orthorhombic rubidium barium orthophosphate in Pnma, orthorhombic was studied in HSE06, where its calculated E_g (direct) equals 6.97 eV and its calculated E_g (with SOC) equals 6.98 eV. Within HSE06, monoclinic C₁₄H₁₁NO₄ in C2/c, monoclinic is found to have a calculated E_g (direct) of 2.89 eV and a calculated E_g (with SOC) of 2.89 eV. Within HSE06, rhombohedral RbIrTe₂ in R3̄m, rhombohedral is found to have a calculated E_g (direct) of 1.68 eV, a calculated E_g (with SOC) of 1.28 eV and a calculated spin-orbit-corrected direct band-gap energy of 1.54 eV. Within HSE06, monoclinic KAgZn₂Cl₆ in C2/c, monoclinic is found to have a calculated E_g (direct) of 4.41 eV and a calculated E_g (with SOC) of 4.28 eV. Within HSE06, rhombohedral bismuth chromite in R3m, rhombohedral is found to have a calculated E_g (direct) of 3.37 eV and a calculated E_g (with SOC) of 3.00 eV. Experimentally, BiCrO3 (monoclinic distorted perovskite, C2/c) has a band gap of 1.4 eV (powder, soft X-ray emission and absorption). Within r²SCAN+U+rVV10, KMgVBr6 in C2/c is found to have a calculated E_g (direct) of 1.42 eV. Within GW (G0W0@r²SCAN), tetragonal zirconium orthogermanate in I4₁/a, tetragonal is found to have a calculated E_g (direct) of 6.48 eV, a Z_VBM of 0.78, a QP renormalization factor Z_CBM of 0.82, a calculated E_g (with SOC) of 6.33 eV and a calculated spin-orbit-corrected direct band-gap energy of 6.48 eV. triclinic C₁₃H₁₆O₂ in P1̄, triclinic was studied in HSE06, where its calculated E_g (direct) equals 3.81 eV and its calculated E_g (with SOC) equals 3.69 eV. orthorhombic Li₂MnP₄O₁₂ in Pnma, orthorhombic was studied in HSE06, where its calculated E_g (direct) equals 5.74 eV. Ba2Ca2As2O in I4/mmm was studied in HSE06, where its calculated E_g (direct) equals 1.08 eV, its calculated E_g (with SOC) equals 0.96 eV and its calculated spin-orbit-corrected direct band-gap energy equals 0.96 eV. Within HSE06, KTlReF6 in P-31c is found to have a calculated E_g (direct) of 4.22 eV. monoclinic Ca₂NiPaO₆ in C2/m, monoclinic was studied in HSE06, where its calculated E_g (direct) equals 2.43 eV and its calculated E_g (with SOC) equals 2.34 eV.